Computed values

Li2MnNpO6 in R3 | r²SCAN shifted to the HSE06 gap | refractive index extrapolated to infinite wavelength: 2.42 | clamped-ion dielectric permittivity ε(∞): 5.88 | real refractive index (589 nm): 2.57 | birefringence Δn at long wavelengths: 0.041 | Δn at 589 nm: 0.045 | νd: 13
ordered AgTa₀.₅Nb₀.₅O₃ in P2₁2₁2 | r²SCAN shifted to the HSE06 gap | refractive index extrapolated to infinite wavelength: 2.33 | clamped-ion dielectric permittivity ε(∞): 5.42 | real refractive index (589 nm): 2.43 | birefringence Δn at long wavelengths: 0.045 | Δn at 589 nm: 0.057 | νd: 17
AgBr₂Cl₅ in P1 | r²SCAN+rVV10 shifted to the HSE06 gap | refractive index extrapolated to infinite wavelength: 2.28 | clamped-ion dielectric permittivity ε(∞): 5.19 | real refractive index (589 nm): 2.50 | birefringence Δn at long wavelengths: 1.036 | Δn at 589 nm: 1.360 | threshold energy for direct absorption of 1 per micrometer: 2.70 eV
Na₄Ga₃Ge₃O₁₂Br in P4̄3n | r²SCAN shifted to the HSE06 gap | refractive index extrapolated to infinite wavelength: 1.59 | clamped-ion dielectric permittivity ε(∞): 2.52 | real refractive index (589 nm): 1.61 | νd: 41 | threshold energy for direct absorption of 1 per micrometer: 4.99 eV | theoretical onset energy in excess of the band gap Eg: 0.03 eV
zinc pyroarsenate in C2/c | r²SCAN shifted to the HSE06 gap | refractive index extrapolated to infinite wavelength: 1.79 | clamped-ion dielectric permittivity ε(∞): 3.20 | real refractive index (589 nm): 1.81 | birefringence Δn at long wavelengths: 0.045 | Δn at 589 nm: 0.046 | νd: 44
SmDy₃S₆ in P2₁/m | r²SCAN shifted to the HSE06 gap | refractive index extrapolated to infinite wavelength: 2.50 | clamped-ion dielectric permittivity ε(∞): 6.27 | real refractive index (589 nm): 2.68 | birefringence Δn at long wavelengths: 0.027 | Δn at 589 nm: 0.041 | threshold energy for direct absorption of 1 per micrometer: 2.47 eV
K₃CrPu₂S₆ in C2/m | r²SCAN shifted to the HSE06 gap | refractive index extrapolated to infinite wavelength: 2.37 | clamped-ion dielectric permittivity ε(∞): 5.63 | real refractive index (589 nm): 2.80 | birefringence Δn at long wavelengths: 0.391 | Δn at 589 nm: 1.374 | threshold energy for direct absorption of 1 per micrometer: 1.72 eV
Zn(BF4)2 in C2/c | r²SCAN+rVV10 shifted to the HSE06 gap | refractive index extrapolated to infinite wavelength: 1.38 | clamped-ion dielectric permittivity ε(∞): 1.89 | real refractive index (589 nm): 1.38 | birefringence Δn at long wavelengths: 0.017 | Δn at 589 nm: 0.017 | νd: 140
CsCr₂Cl₆ in P3̄1m | r²SCAN+U+rVV10 shifted to the HSE06 gap | refractive index extrapolated to infinite wavelength: 2.38 | clamped-ion dielectric permittivity ε(∞): 5.66 | real refractive index (589 nm): 1.80 | birefringence Δn at long wavelengths: 1.438 | Δn at 589 nm: 0.214 | threshold energy for direct absorption of 1 per micrometer: 0.56 eV
ZnCr₃O(PO₄)₃ in P2₁/m | r²SCAN+U shifted to the HSE06 gap | refractive index extrapolated to infinite wavelength: 1.80 | clamped-ion dielectric permittivity ε(∞): 3.23 | real refractive index (589 nm): 1.83 | birefringence Δn at long wavelengths: 0.049 | Δn at 589 nm: 0.053 | νd: 36
BaCd₂F₆ in P3̄1m | r²SCAN shifted to the HSE06 gap | refractive index extrapolated to infinite wavelength: 1.48 | clamped-ion dielectric permittivity ε(∞): 2.18 | real refractive index (589 nm): 1.49 | birefringence Δn at long wavelengths: 0.012 | Δn at 589 nm: 0.013 | νd: 74
scheelite calcium chromate(VI) | r²SCAN shifted to the HSE06 gap | refractive index extrapolated to infinite wavelength: 2.17 | clamped-ion dielectric permittivity ε(∞): 4.69 | real refractive index (589 nm): 2.26 | birefringence Δn at long wavelengths: 0.064 | Δn at 589 nm: 0.066 | νd: 15
CaPb₂(BO₃)₂ in C2/m | r²SCAN shifted to the HSE06 gap | refractive index extrapolated to infinite wavelength: 2.09 | clamped-ion dielectric permittivity ε(∞): 4.38 | real refractive index (589 nm): 2.17 | birefringence Δn at long wavelengths: 0.222 | Δn at 589 nm: 0.257 | νd: 20
La₆Ge₃Se₁₄ in P3 | r²SCAN+rVV10 shifted to the HSE06 gap | refractive index extrapolated to infinite wavelength: 2.87 | clamped-ion dielectric permittivity ε(∞): 8.22 | real refractive index (589 nm): 3.20 | birefringence Δn at long wavelengths: 0.001 | Δn at 589 nm: 0.059 | threshold energy for direct absorption of 1 per micrometer: 1.91 eV
K₂PbHgO₄ in P2/m | r²SCAN shifted to the HSE06 gap | refractive index extrapolated to infinite wavelength: 2.11 | clamped-ion dielectric permittivity ε(∞): 4.47 | real refractive index (589 nm): 2.25 | birefringence Δn at long wavelengths: 0.157 | Δn at 589 nm: 0.198 | threshold energy for direct absorption of 1 per micrometer: 2.10 eV
kieserite-type CoSO₄·H₂O | r²SCAN+U shifted to the HSE06 gap | refractive index extrapolated to infinite wavelength: 1.65 | clamped-ion dielectric permittivity ε(∞): 2.72 | real refractive index (589 nm): 1.66 | birefringence Δn at long wavelengths: 0.063 | Δn at 589 nm: 0.066 | νd: 63; vs expt.: refractive index = 1.639 (at 589 nm, single value)
potassium tetrachlorochromate(II) in P4/mmm | r²SCAN+U+rVV10 shifted to the HSE06 gap | refractive index extrapolated to infinite wavelength: 1.61 | clamped-ion dielectric permittivity ε(∞): 2.60 | real refractive index (589 nm): 1.63 | birefringence Δn at long wavelengths: 0.053 | Δn at 589 nm: 0.055 | νd: 41
C₁₂H₁₇NO₄ in P1̄ | r²SCAN+rVV10 shifted to the HSE06 gap | refractive index extrapolated to infinite wavelength: 1.77 | clamped-ion dielectric permittivity ε(∞): 3.13 | real refractive index (589 nm): 1.85 | birefringence Δn at long wavelengths: 0.427 | Δn at 589 nm: 0.573 | νd: 10
Ba₃Si₂As₄ in C2/c | r²SCAN+rVV10 shifted to the HSE06 gap | refractive index extrapolated to infinite wavelength: 2.96 | clamped-ion dielectric permittivity ε(∞): 8.77 | real refractive index (589 nm): 3.51 | birefringence Δn at long wavelengths: 0.201 | Δn at 589 nm: 0.140 | threshold energy for direct absorption of 1 per micrometer: 1.62 eV
Na₂Ga₂Te₃ in C2/m | r²SCAN+rVV10 shifted to the HSE06 gap | refractive index extrapolated to infinite wavelength: 2.71 | clamped-ion dielectric permittivity ε(∞): 7.36 | real refractive index (589 nm): 3.14 | birefringence Δn at long wavelengths: 0.165 | Δn at 589 nm: 0.031 | threshold energy for direct absorption of 1 per micrometer: 2.11 eV
YAg₂BiS₄ in P2/m | r²SCAN shifted to the HSE06 gap + spin-orbit coupling | refractive index extrapolated to infinite wavelength: 3.26 | clamped-ion dielectric permittivity ε(∞): 10.6 | real refractive index (589 nm): 4.63 | birefringence Δn at long wavelengths: 0.245 | Δn at 589 nm: 0.627 | threshold energy for direct absorption of 1 per micrometer: 1.94 eV
elpasolite cesium sodium iron chloride | r²SCAN+U+rVV10 shifted to the HSE06 gap | refractive index extrapolated to infinite wavelength: 1.80 | clamped-ion dielectric permittivity ε(∞): 3.25 | real refractive index (589 nm): 1.87 | νd: 13 | threshold energy for direct absorption of 1 per micrometer: 3.28 eV | theoretical onset energy in excess of the band gap Eg: 0.17 eV
CsKSiOSe₂ in P1̄ | r²SCAN+rVV10 shifted to the HSE06 gap | refractive index extrapolated to infinite wavelength: 1.89 | clamped-ion dielectric permittivity ε(∞): 3.56 | real refractive index (589 nm): 1.94 | birefringence Δn at long wavelengths: 0.214 | Δn at 589 nm: 0.249 | νd: 22
barium tetragermanate in P321 | r²SCAN shifted to the HSE06 gap | refractive index extrapolated to infinite wavelength: 1.76 | clamped-ion dielectric permittivity ε(∞): 3.10 | real refractive index (589 nm): 1.78 | birefringence Δn at long wavelengths: 0.009 | Δn at 589 nm: 0.008 | νd: 52; vs expt.: refractive index = 1.797 (at 589 nm, in the basal plane, polarizing microscope)